{"formula": "MnFe3B", "sg": "Amm2", "xc": "r2SCAN", "formation energy [eV/atom]": -0.13}
{"formula": "AgSe2Sn", "sg": "I41/amd", "xc": "HSEsol", "magnetic moment [μB/atom]": 0.00}
{"formula": "AlAsO4", "sg": "P3121", "xc": "r2SCAN", "density [g/cm³]": 3.34, "energy above competing phases [meV/atom]": -91, "cohesive energy [eV/atom]": 5.15, "measured": "density 3.32 g/cm³ (alarsite)"}
{"formula": "CoF7KMn", "sg": "C2/c", "xc": "r2SCAN+U", "largest altermagnetic splitting [eV]": 0.45, "mean altermagnetic splitting [eV]": 0.153, "lead of the best altermagnetic order over the best other [meV per magnetic atom]": 1.8}
{"formula": "MgO9V8", "sg": "P-1", "xc": "r2SCAN", "magnetic moment [μB/atom]": 0.00}
{"formula": "Cs2O4S", "sg": "P63mc", "xc": "r2SCAN+rVV10", "density [g/cm³]": 4.28, "energy above competing phases [meV/atom]": 36, "cohesive energy [eV/atom]": 4.36, "measured": "Cs2O4S (α): density 4.243 g/cm³ (293 K)"}
{"formula": "FeHO2", "sg": "Pna21", "xc": "r2SCAN", "largest atomic moment [μB]": 3.77, "magnetisation [T]": 0.00, "lead of parallel spins over the best other order [meV per magnetic atom]": -278, "measured": "FeHO2 (α (goethite), Pnma): ordered moment 4 μB (for Fe); FeHO2 (α, goethite, Pnma): saturation magnetisation 0.0025 T (298 K, approximate, weak ferromagnetism of antiferromagnet)"}
{"formula": "Co6Ni", "sg": "R-3", "xc": "r2SCAN", "magnetic moment [μB/atom]": 1.67}
{"formula": "Heusler MnNi2Sn", "sg": "Fm-3m", "xc": "r2SCAN", "volume [Å³/atom]": 13.6, "measured": "volume 13.85 Å³/atom (diffraction)"}
{"formula": "BaLi2Na2Te3", "sg": "P4mm", "case": "element: Ba", "xc": "PBEsol, harmonic", "root-mean-square displacement of Ba along one axis at 298 K by PBEsol [Å]": 0.169}
{"formula": "FeMn2O6Re", "sg": "P21/c", "xc": "r2SCAN", "formation energy [eV/atom]": -1.75}
{"formula": "Mn3Ni2O6", "sg": "C2", "xc": "r2SCAN+U", "formation energy [eV/atom]": -1.70}